{"formula": "PaPtP", "sg": "I4_1md, tetragonal", "xc": "r²SCAN", "computed band gap Eg [eV]": 0.00}
{"formula": "Ba4Hg2Te3", "sg": "P-3m1, trigonal", "xc": "r²SCAN+rVV10", "computed band gap Eg [eV]": 0.00}
{"formula": "BaSr4CaO6", "sg": "C2/m, monoclinic", "xc": "HSE", "computed band gap Eg [eV]": 4.43}
{"formula": "SrClF", "sg": "P-62m, hexagonal", "xc": "HSE", "computed band gap Eg [eV]": 7.30}
{"formula": "CaThNb2O8", "sg": "C2, monoclinic", "xc": "DD-r²SCANH with spin-orbit coupling", "computed band gap Eg [eV]": 6.10}
{"formula": "rock-salt GeSe", "lab value": "GeSe (orthorhombic distorted rocksalt, Pnma): band gap = 1.1 eV", "xc": "HSE", "computed band gap Eg [eV]": 0.09}
{"formula": "K3AuSn4", "sg": "Pmmn, orthorhombic", "xc": "HSE", "computed band gap Eg [eV]": 0.79}
{"formula": "ScZrC2", "sg": "R-3m, rhombohedral", "xc": "r²SCAN", "computed band gap Eg [eV]": 0.00}
{"formula": "CaMg2AsN", "sg": "P4/mmm, tetragonal", "xc": "r²SCAN", "computed band gap Eg [eV]": 0.45}
{"formula": "NaW2N2F7", "sg": "Cm", "xc": "HSE", "computed band gap Eg [eV]": 3.86}
{"formula": "AgHg2Te2I", "sg": "Cm", "xc": "HSE06+D3", "computed band gap Eg [eV]": 0.66}
{"formula": "CaAlSnN3", "sg": "R3m, rhombohedral", "xc": "DD-RSH-CAM with spin-orbit coupling", "computed band gap Eg [eV]": 3.35}
{"formula": "SrGa2O4", "sg": "R-3m, rhombohedral", "lab value": "SrGa2O4 (phase not stated): optical gap = 4.7 eV (optical absorption)", "xc": "HSE", "computed band gap Eg [eV]": 3.54}
{"formula": "CsCaBr3", "sg": "P6_3/mmc, hexagonal", "xc": "HSE", "computed band gap Eg [eV]": 5.49}
{"formula": "GaAl", "sg": "I4/mmm", "xc": "r²SCAN", "computed band gap Eg [eV]": 0.00}
{"formula": "LiGaGeSe4", "sg": "I-4, tetragonal", "xc": "DD-r²SCANH with spin-orbit coupling", "computed band gap Eg [eV]": 3.11}
{"formula": "CsCuThSe3", "sg": "Cmcm, orthorhombic", "xc": "HSE", "computed band gap Eg [eV]": 2.54}
{"formula": "Th7In9", "sg": "Amm2, orthorhombic", "xc": "r²SCAN", "computed band gap Eg [eV]": 0.00}
{"formula": "PbI2", "sg": "Fm-3m, cubic", "lab value": "PbI2 (P-3m1): band gap = 2.3 eV", "xc": "HSE", "computed band gap Eg [eV]": 2.37}
{"formula": "Hf2Se3S3", "sg": "Pm, monoclinic", "xc": "HSE06 with spin-orbit coupling", "computed band gap Eg [eV]": 1.11}
{"formula": "alpha-PbO2-type SnO2", "sg": "Pbcn, orthorhombic", "lab value": "SnO2 (Pbcn): band gap = 3.74 eV (film, optical transmission)", "xc": "evGW0", "computed band gap Eg [eV]": 3.55}
{"formula": "K3Au3As2", "sg": "R-3m, rhombohedral", "xc": "HSE", "computed band gap Eg [eV]": 1.39}
{"formula": "Na2HfF6", "sg": "P21/c", "xc": "HSE", "computed band gap Eg [eV]": 9.30}
{"formula": "KVMoO6", "sg": "Cm, monoclinic", "xc": "HSE", "computed band gap Eg [eV]": 4.20}